formula & symmetry & system & method & remark & calculated E_g^dir [eV] & observed \\
\hline
β-yttrium disilicate & C2/m & - & PBEsol & - & 4.826 & - \\
VTaO₅ & Pm & under 3 GPa pressure & LDA & - & 1.230 & - \\
BaSrTi₂O₆ (BST50) & Fm3̄m & - & r2SCAN+rVV10 & - & 2.138 & BaSrTi2O6 (alloy, Pm-3m): smallest direct gap 3.96 eV (film, optical transmittance) \\
defect chalcopyrite Al₂HgSe₄ & - & +3% equibiaxial strain in (110) & mBJ & - & 2.164 & - \\
ZnMg₃S₄ & Pm3̄m & - & PBE & doubtful: the gap is so narrow that the bands may be crossed or inverted & 0.347 & - \\
rutile-type calcium bromide & - & under 1 GPa pressure & HSE06@PBE & - & 5.813 & - \\
GeHf₂O₆ & C222 & -1% equibiaxial strain in (100) & PW91 & - & 4.463 & - \\
cubic PbTiO3 & Pm-3m & - & HSEsol & - & 2.695 & - \\
3C-silicon carbide & F4̄3m & +3% equibiaxial strain in (111) & PBEsol+D3(BJ) & - & 4.220 & unstrained SiC (cubic, F-43m): smallest direct gap 6.0 eV (300 K) \\
CsRbLi4Cl6 & C2/m & -1% biaxial strain in the (001) plane & PBE & - & 5.234 & - \\
K₄SbTaO₆ & P3 & uniaxially strained by -3% along [0001] & HSE06@PBE & - & 4.456 & - \\
ZrSiC₂ & P6₃mc & -1% equibiaxial strain in (101̄0) & PBEsol & doubtful: the k-points may have missed a band edge, or a crossing of bands & 0.695 & - \\